First-principles data

Ca₂ZnO₃ (calcium zinc oxide) (No. 36) was studied in DFT (r2SCAN), where its dω_max/dP equals 5.3 cm-1/GPa, its Grüneisen parameter of the highest-frequency mode equals 0.98, its minimum Grüneisen coefficient of vibrational modes with wavenumbers of at least 50 cm-1 equals -1.4 and its modulus of volume elasticity equals 100 GPa.
Within DFT (r2SCAN), NbFeAs (Pnma) is found to have a dω_max/dP of 3.3 cm-1/GPa, a Grüneisen parameter of the highest-frequency mode of 1.81, a minimum Grüneisen coefficient of vibrational modes with wavenumbers of at least 50 cm-1 of 0.9 and a modulus of volume elasticity of 161 GPa.
3R-CaGe₂ was studied in DFT (r2SCAN), where its dω_max/dP equals 3.3 cm-1/GPa, its Grüneisen parameter of the highest-frequency mode equals 0.80, its minimum Grüneisen coefficient of vibrational modes with wavenumbers of at least 50 cm-1 equals 0.8 and its modulus of volume elasticity equals 57 GPa.
Ag₂CdSnSe₃S (No. 8) was studied in r²SCAN+rVV10, where its dω_max/dP equals 7.9 cm-1/GPa, its Grüneisen parameter of the highest-frequency mode equals 1.33, its minimum Grüneisen coefficient of vibrational modes with wavenumbers of at least 50 cm-1 equals -1.1 and its modulus of volume elasticity equals 54 GPa.
21R-SiC (R3m) was studied in DFT (r2SCAN), where its dω_max/dP equals 4.5 cm-1/GPa, its Grüneisen parameter of the highest-frequency mode equals 1.07, its minimum Grüneisen coefficient of vibrational modes with wavenumbers of at least 50 cm-1 equals -0.03 and its modulus of volume elasticity equals 228 GPa. As measured, SiC (phase not stated) has a bulk modulus of 214 GPa (polycrystal, ultrasonic).
ZrSnO₄ (zirconium tin oxide) (No. 65) was studied in DFT (r2SCAN), where its dω_max/dP equals 5.8 cm-1/GPa, its Grüneisen parameter of the highest-frequency mode equals 1.55, its minimum Grüneisen coefficient of vibrational modes with wavenumbers of at least 50 cm-1 equals -6.9 and its modulus of volume elasticity equals 206 GPa.
AgGaTe₂ (silver gallium telluride) (No. 122) was studied in r²SCAN+rVV10, where its dω_max/dP equals 5.4 cm-1/GPa, its Grüneisen parameter of the highest-frequency mode equals 1.29, its minimum Grüneisen coefficient of vibrational modes with wavenumbers of at least 50 cm-1 equals -0.5 and its modulus of volume elasticity equals 49 GPa. When AgGaTe2 (I-42d) is measured, the bulk modulus is 41.2 GPa (by x-ray diffraction under pressure, on a powder).
Within DFT (r2SCAN), Ni₈Ge (nickel germanide) (No. 139) is found to have a dω_max/dP of 2.7 cm-1/GPa, a Grüneisen parameter of the highest-frequency mode of 2.05, a minimum Grüneisen coefficient of vibrational modes with wavenumbers of at least 50 cm-1 of 1.84 and a modulus of volume elasticity of 206 GPa.
HfFe₂Si₂ (hafnium iron silicide) (No. 57) was studied in DFT (r2SCAN), where its dω_max/dP equals 4.1 cm-1/GPa, its Grüneisen parameter of the highest-frequency mode equals 1.40, its minimum Grüneisen coefficient of vibrational modes with wavenumbers of at least 50 cm-1 equals 0.94 and its modulus of volume elasticity equals 171 GPa.
Within DFT (r2SCAN), A-site-ordered perovskite LaCu₃Ru₄O₁₂ is found to have a dω_max/dP of 4.8 cm-1/GPa, a Grüneisen parameter of the highest-frequency mode of 1.92, a minimum Grüneisen coefficient of vibrational modes with wavenumbers of at least 50 cm-1 of 0.03 and a modulus of volume elasticity of 234 GPa.
Fe₆GaGe (iron gallium germanide) (No. 123) was studied in DFT (r2SCAN), where its dω_max/dP equals 3.3 cm-1/GPa, its Grüneisen parameter of the highest-frequency mode equals 1.74, its minimum Grüneisen coefficient of vibrational modes with wavenumbers of at least 50 cm-1 equals 1.5 and its modulus of volume elasticity equals 160 GPa.
Within r²SCAN+rVV10, K₂SnBr₆ (potassium tin bromide) (No. 128) is found to have a dω_max/dP of 7.5 cm-1/GPa, a Grüneisen parameter of the highest-frequency mode of 0.59, a minimum Grüneisen coefficient of vibrational modes with wavenumbers of at least 50 cm-1 of 0.2 and a modulus of volume elasticity of 17 GPa. When K2SnBr6 (phase not stated) is measured, the bulk modulus is 12.5 GPa.
Cu₂ZnSnS₄ (copper zinc tin sulfide) (No. 82) was studied in DFT (r2SCAN), where its dω_max/dP equals 6.2 cm-1/GPa, its Grüneisen parameter of the highest-frequency mode equals 1.39, its minimum Grüneisen coefficient of vibrational modes with wavenumbers of at least 50 cm-1 equals -0.4 and its modulus of volume elasticity equals 77 GPa. In the lab, it shows a bulk modulus of 74 GPa (ordered kesterite, 300 K, high-pressure powder XRD).
WGe₂ (tungsten germanide) (No. 62) was studied in DFT (r2SCAN), where its dω_max/dP equals 2.5 cm-1/GPa, its Grüneisen parameter of the highest-frequency mode equals 1.60, its minimum Grüneisen coefficient of vibrational modes with wavenumbers of at least 50 cm-1 equals 0.8 and its modulus of volume elasticity equals 183 GPa.
Sr2CrSbO6 (C2/m) was studied in r²SCAN+U, where its dω_max/dP equals 7.1 cm-1/GPa, its Grüneisen parameter of the highest-frequency mode equals 1.52, its minimum Grüneisen coefficient of vibrational modes with wavenumbers of at least 50 cm-1 equals 0.5 and its modulus of volume elasticity equals 171 GPa.
Within DFT (r2SCAN), ErCoC₂ (erbium cobalt carbide) (No. 38) is found to have a dω_max/dP of 3.4 cm-1/GPa, a Grüneisen parameter of the highest-frequency mode of 0.46, a minimum Grüneisen coefficient of vibrational modes with wavenumbers of at least 50 cm-1 of 0.46 and a modulus of volume elasticity of 177 GPa.
Within DFT (r2SCAN), BaCd₂Ge₂ (barium cadmium germanide) (No. 139) is found to have a dω_max/dP of 8.1 cm-1/GPa, a Grüneisen parameter of the highest-frequency mode of 1.96, a minimum Grüneisen coefficient of vibrational modes with wavenumbers of at least 50 cm-1 of 1.4 and a modulus of volume elasticity of 52 GPa.
Within DFT (r2SCAN), Mn5Ge3 (P63/mcm) is found to have a dω_max/dP of 4.9 cm-1/GPa, a Grüneisen parameter of the highest-frequency mode of 1.48 and a modulus of volume elasticity of 104 GPa.
BeGeN2 (Pna21) was studied in DFT (r2SCAN), where its dω_max/dP equals 4.0 cm-1/GPa, its Grüneisen parameter of the highest-frequency mode equals 1.00, its minimum Grüneisen coefficient of vibrational modes with wavenumbers of at least 50 cm-1 equals 0.04 and its modulus of volume elasticity equals 208 GPa.
Within DFT (r2SCAN), ErRu₂Ge₂ (erbium ruthenium germanide) (No. 139) is found to have a dω_max/dP of 2.8 cm-1/GPa, a Grüneisen parameter of the highest-frequency mode of 1.41, a minimum Grüneisen coefficient of vibrational modes with wavenumbers of at least 50 cm-1 of 0.4 and a modulus of volume elasticity of 152 GPa.
MgCdGe₂P₄ (No. 82) was studied in DFT (r2SCAN), where its dω_max/dP equals 7.4 cm-1/GPa, its Grüneisen parameter of the highest-frequency mode equals 1.40, its minimum Grüneisen coefficient of vibrational modes with wavenumbers of at least 50 cm-1 equals -1.0 and its modulus of volume elasticity equals 73 GPa.
Within DFT (r2SCAN), Lu₃ScO₆ (lutetium scandium oxide) (No. 148) is found to have a dω_max/dP of 5.0 cm-1/GPa, a Grüneisen parameter of the highest-frequency mode of 1.26, a minimum Grüneisen coefficient of vibrational modes with wavenumbers of at least 50 cm-1 of -0.3 and a modulus of volume elasticity of 167 GPa.
MnSn(BO₃)₂ (No. 148) was studied in r²SCAN+U, where its dω_max/dP equals 4.7 cm-1/GPa, its Grüneisen parameter of the highest-frequency mode equals 0.55, its minimum Grüneisen coefficient of vibrational modes with wavenumbers of at least 50 cm-1 equals -0.12 and its modulus of volume elasticity equals 146 GPa.
Pd₅GaAs (palladium gallium arsenide) (No. 123) was studied in DFT (r2SCAN), where its dω_max/dP equals 3.6 cm-1/GPa, its Grüneisen parameter of the highest-frequency mode equals 2.53, its minimum Grüneisen coefficient of vibrational modes with wavenumbers of at least 50 cm-1 equals 2.22 and its modulus of volume elasticity equals 168 GPa.